Relaxed structures from a DFT study of Zr on Si's site in Si2ON2 (Cmc21)

They can include metastable forms and reference structures, such as a clean host or a free molecule. Learned potentials proposed many of the starting structures, and made any amorphous part.

A periodic cell (N32O16Si31Zr, charge -2), relaxed in r2SCAN:
80
Lattice="8.8846 -5.5009 0 -8.8846 -5.5009 0 0 -5.5009 -9.712" pbc="T T T"
Si 2.984 -12.889 -9.709
Si 1.614 -10.192 -9.698
Si -1.542 -10.143 -9.686
Si 7.156 -10.067 -9.709
O -4.504 -12.485 -9.588
O 4.543 -12.451 -9.507
O -0.278 -14.905 -9.402
O 0.042 -9.865 -9.409
N 2.696 -14.373 -8.969
N 1.994 -11.685 -8.948
N -1.978 -11.649 -8.937
N 7.002 -11.608 -8.917
N 2.582 -8.981 -8.95
N -2.443 -8.873 -8.936
N 6.141 -8.893 -8.928
N 1.894 -6.303 -8.939
Si -1.555 -11.796 -7.271
Si 1.605 -11.834 -7.28
Si -5.934 -9.062 -7.329
Si -2.808 -9.027 -7.263
Si -1.531 -6.253 -7.258
Si 1.614 -6.325 -7.282
Si 2.876 -9.083 -7.25
Si 5.975 -9.022 -7.235
O 0.02 -12.144 -7.072
O -4.366 -9.364 -6.968
O 0.032 -6.572 -6.959
O 4.431 -9.382 -6.888
N -6.841 -10.319 -6.553
N 2.527 -13.076 -6.535
N -2.481 -13.018 -6.5
N -1.883 -10.274 -6.519
N 1.967 -10.332 -6.504
N 6.935 -10.258 -6.51
N 2.51 -7.574 -6.5
N -2.441 -7.516 -6.509
Si -5.985 -7.424 -4.875
Si 1.631 -4.69 -4.891
Si 1.625 -10.178 -4.802
Si -1.514 -10.129 -4.833
Si -2.831 -7.386 -4.839
Si 2.935 -7.442 -4.83
Si 6.096 -7.351 -4.803
Si -1.54 -4.629 -4.845
O 0.053 -4.422 -4.694
O 0.059 -9.763 -4.649
O -4.414 -7.09 -4.625
O 4.501 -7.067 -4.6
N 1.946 -11.726 -4.121
N -1.878 -11.604 -4.07
N -6.374 -8.933 -4.115
N -2.447 -8.885 -4.084
N 2.587 -8.948 -4.074
N 6.462 -8.88 -4.089
N 2.008 -6.181 -4.1
N -1.938 -6.133 -4.076
O -0.132 -2.199 -2.928
Si -7.699 -6.804 -2.659
Si -2.862 -9.081 -2.416
Si 2.965 -9.141 -2.35
Si -1.536 -6.318 -2.409
Si 1.624 -6.338 -2.43
Si 7.648 -6.349 -2.406
Si 2.854 -3.581 -2.438
Si -2.717 -3.494 -2.396
O -4.459 -9.305 -2.225
O 4.594 -9.285 -2.174
O 0.041 -6.681 -2.219
N 0.297 -11.084 -1.903
N -6.487 -7.605 -1.683
N -2.475 -7.55 -1.654
N 2.586 -7.519 -1.674
N 1.946 -4.821 -1.67
N -2.115 -10.358 -1.624
N 6.571 -7.523 -1.618
N -1.862 -4.803 -1.649
Zr 1.377 -10.175 -0.4
Si -2.932 -7.372 0
Si 2.826 -1.953 -0.023
Si -2.779 -1.842 -0.003

A periodic cell (N32O16Si31Zr, charge -4), relaxed in r2SCAN with forces of up to 0.22 eV/Å left:
80
Lattice="8.8846 -5.5009 0 -8.8846 -5.5009 0 0 -5.5009 -9.712" pbc="T T T"
Si -2.996 -12.867 -9.686
Si -1.548 -10.146 -9.681
O 4.522 -12.465 -9.613
Si 7.173 -10.079 -9.627
O -4.535 -12.412 -9.479
O 0.039 -9.889 -9.42
O -0.281 -15.051 -9.178
N 2.002 -11.696 -8.968
N 2.578 -8.955 -8.996
N -6.145 -8.892 -8.961
N -1.981 -11.657 -8.94
N 6.928 -11.634 -8.861
N -2.466 -8.881 -8.931
N 6.119 -8.879 -8.908
N 1.753 -6.338 -8.947
Si -1.545 -11.793 -7.277
Si 1.633 -11.837 -7.299
Si -5.963 -9.086 -7.329
Si 2.865 -9.053 -7.308
Si -2.842 -9.047 -7.256
Si 1.544 -6.334 -7.308
Si 5.968 -9.006 -7.221
Si -1.575 -6.271 -7.225
O 0.034 -12.111 -7.089
O -4.392 -9.401 -6.939
O 4.42 -9.319 -6.886
O -0.024 -6.589 -6.873
N -6.887 -10.339 -6.561
N 2.509 -13.095 -6.527
N -2.442 -13.019 -6.484
N -1.909 -10.286 -6.514
N 2.023 -10.344 -6.547
N 6.881 -10.272 -6.48
N 2.483 -7.566 -6.519
N -2.483 -7.543 -6.483
Si 2.946 -7.452 -4.86
Si 1.603 -4.733 -4.902
Si 1.665 -10.191 -4.842
Si -1.452 -10.124 -4.835
O 0.108 -9.706 -4.845
Si -6.039 -7.459 -4.845
Si -2.858 -7.433 -4.81
Si 6.132 -7.325 -4.788
Si -1.572 -4.646 -4.83
O 0.022 -4.469 -4.663
O -4.441 -7.2 -4.596
O 4.522 -7.048 -4.63
N -6.405 -8.994 -4.153
N 1.975 -11.705 -4.123
N -1.798 -11.609 -4.067
N 2.644 -8.966 -4.122
N 6.522 -8.846 -4.069
N 1.982 -6.229 -4.108
N -2.018 -6.131 -4.059
N -2.373 -8.896 -4.046
Si 2.873 -3.693 -2.489
O 0.106 -1.966 -2.544
O -4.44 -9.558 -2.408
Si 3.005 -9.214 -2.401
Si -2.871 -9.147 -2.393
Si -7.412 -6.448 -2.39
Si 1.566 -6.401 -2.438
Si -1.613 -6.338 -2.396
Si 7.787 -6.242 -2.382
Si -2.667 -3.44 -2.381
N 0.219 -10.61 -2.207
O 4.638 -9.166 -2.203
O -0.033 -6.708 -2.248
N -6.278 -7.733 -1.754
N 2.491 -7.599 -1.679
N 1.921 -4.891 -1.692
N -2.581 -7.562 -1.648
N 6.648 -7.494 -1.612
N -1.887 -4.808 -1.641
N -2.156 -10.375 -1.518
Zr 1.409 -10.137 -0.563
Si 2.777 -1.835 -0.117
Si 2.958 -7.43 -0.023
Si 1.631 -4.685 -0.007
Si -2.788 -1.84 -0.026
